First-principles data

Compound; Space group; Method; Volume [Å³ per atom]; observed
cubic Cs₂KAgF₆; Fm3̄m; r2SCAN meta-GGA; 19.5; volume = 19.31 Å³/atom (diffraction)